{"compound": "Y₂PF₃", "space_group": "#65", "method": "GW (G0W0@PBE)", "theoretical bandgap energy [eV]": 2.54}
{"compound": "B2 RbF", "method": "DFT (r2SCAN)", "ΔEf [eV/atom]": -2.84, "experiment": "RbF (Fm-3m): formation enthalpy -2.8887 eV/atom (298 K)"}
{"compound": "SiC", "space_group": "Cm", "method": "PET-OMat-S (machine-learned potential)", "ΔEf [eV/atom]": 0.01, "experiment": "SiC (phase not stated): formation enthalpy -65.3 kJ/mol, or -0.338 eV/atom (298 K)"}
{"compound": "SnAgN", "space_group": "#186", "method": "PET-OMat-S (machine-learned potential)", "volume [Å³/atom]": 16.9}
{"compound": "PbSnO3", "space_group": "P4mm", "method": "GW (G0W0@PBE)", "theoretical minimum direct band gap [eV]": 3.550, "experiment": "PbSnO3 (Fd-3m): band gap 2.8 eV (powder, UV-vis diffuse reflectance)"}
{"compound": "Ge₂SSe", "space_group": "#123", "method": "DFT (LDA)", "volume [Å³/atom]": 19.9}
{"compound": "HfTiSi4", "space_group": "Amm2", "system": "-1.2% uniaxial strain along [100]", "method": "DFT-PBEsol", "d_max from Si to its first coordination shell [Å]": 2.779, "⟨ε⊥⟩ [%]": 0.356}
{"compound": "Ga₂InSc₃N₆", "space_group": "#156", "method": "DFT-PBEsol", "volume [Å³/atom]": 13.4}
{"compound": "Zr₃HfO₈", "space_group": "#38", "system": "(010)-plane biaxial strain: -1%", "method": "HSE06@PBE", "theoretical minimum direct band gap [eV]": 6.222}
{"compound": "Ti₂CN", "space_group": "#25", "system": "uniaxial [010] strain of +0.8%", "method": "DFT (r2SCAN)", "d_max from C to its first coordination shell [Å]": 2.189, "⟨ε⊥⟩ [%]": -0.145}
{"compound": "In₂Cd", "space_group": "#225", "system": "in the AuIn₂ lattice", "method": "DFT-PBEsol", "DOS near EF (about ±0.2 eV) [states/eV per atom]": 0.367, "average vF [10⁵ m/s]": 13.39}
{"compound": "Rb₂Mg₂SbBi", "space_group": "#99", "method": "PBEsol+D3", "theoretical minimum direct band gap [eV]": 0.900}
{"compound": "WTiC", "space_group": "#156", "method": "TPSS", "remark": "doubtful: it includes the strain energy of another functional's geometry", "ΔEf [eV/atom]": -0.53}
{"compound": "AlB₃N₂P₂", "space_group": "#156", "method": "GFN1-xTB (tight binding)", "remark": "without LO-TO splitting", "highest-frequency Γ mode without LO–TO splitting [cm-1]": 867}
{"compound": "Ca3Mn2Al7", "space_group": "R-3m", "method": "DFT-PBE", "lattice parameter a [Å]": 5.572, "lattice constant c [Å]": 26.37}
{"compound": "ReK₂Cl₃Br₃", "space_group": "#160", "system": "+1.5% shear deformation between [0001] and [11̄00]", "method": "DFT-PBE", "remark": "doubtful", "theoretical bandgap energy [eV]": 1.00}
{"compound": "SnRu₂Si", "space_group": "#4", "method": "MACE-MPA-0 (machine-learned potential)", "Voigt–Reuss–Hill shear modulus [GPa]": 79.74, "modulus of elasticity (Hill average) [GPa]": 204.7}
{"compound": "CaAu2ZrSe4", "space_group": "I-4m2", "method": "DFT-PBE", "DOS near EF (about ±0.2 eV) [states/eV per atom]": 0.295}
{"compound": "ZnGaInO₄", "space_group": "#160", "system": "(0001)-plane biaxial strain: +0.8%", "method": "RPBE", "theoretical bandgap energy [eV]": 1.33, "experiment": "unstrained ZnGaInO4 (R-3m): band gap 3.27 eV (powder, optical gap)"}
{"compound": "GaBAsSb", "space_group": "R3m", "method": "PET-MAD-S 1.6 (machine-learned potential)", "remark": "doubtful: it relaxed to a cell whose proportions differ from the given one's by over 8%", "ΔEf [eV/atom]": 0.23}
{"compound": "MoTiS₃Se", "space_group": "#156", "system": "uniaxial ε_[112̄0] = -1.5%, ε⊥ = 0", "method": "r2SCAN+rVV10", "theoretical bandgap energy [eV]": 0.00}
{"compound": "ZrHfO₄", "space_group": "#59", "system": "uniaxial [100] strain of +0.8%", "method": "DFT-PBEsol", "effective mass of electrons [m₀]": 0.88}
{"compound": "BiSnAu₂", "space_group": "#187", "method": "MACE-MPA-0 (machine-learned potential)", "bulk modulus K [GPa]": 68}
{"compound": "WO₃", "space_group": "#221", "method": "DFT-PBEsol", "remark": "doubtful: it includes the strain energy of another functional's geometry", "relative energy E_rel (reference: P4/ncc structure) [meV per atom]": 13.55}
{"compound": "SnPtS4", "space_group": "P2/m", "method": "PET-MAD-S 1.6+D3(BJ) (machine-learned potential)", "ΔEf [eV/atom]": -0.57}
{"compound": "KMgAs", "space_group": "P4/nmm", "method": "AM05", "volume [Å³/atom]": 26.9}
{"compound": "Al₃InN₄", "space_group": "#6", "system": "(001)-plane biaxial strain: +4.5%", "method": "HSE06@PBE", "theoretical bandgap energy [eV]": 2.87}
{"compound": "FeNi", "space_group": "#59", "system": "(001)-plane biaxial strain: +2%", "method": "DFT (LDA)", "magnetic moment per atom [Bohr magnetons per atom]": 1.57, "experiment": "unstrained Fe0.5Ni0.5 (alloy, Fm-3m): saturation moment per atom 1.65 μB (magnetisation)"}
{"compound": "antiperovskite InSc₃N", "method": "PET-OMat-S (machine-learned potential)", "volume [Å³/atom]": 17.9, "experiment": "volume 17.60 Å³/atom (diffraction)"}
{"compound": "CrYF₇", "space_group": "#4", "method": "DFT (r2SCAN)", "magnetic moment per atom [Bohr magnetons per atom]": 0.22}
{"compound": "zinc-blende GaAs", "system": "+1.5% biaxial (110) strain at constant perpendicular cell length", "method": "DFT (LDA)", "min. optical phonon freq. at Γ (imag. as negative) [cm-1]": 259.8}
{"compound": "Hf₂MgO₅", "space_group": "#63", "method": "DFT-PBE", "remark": "doubtful", "effective mass of electrons [m₀]": 0.48}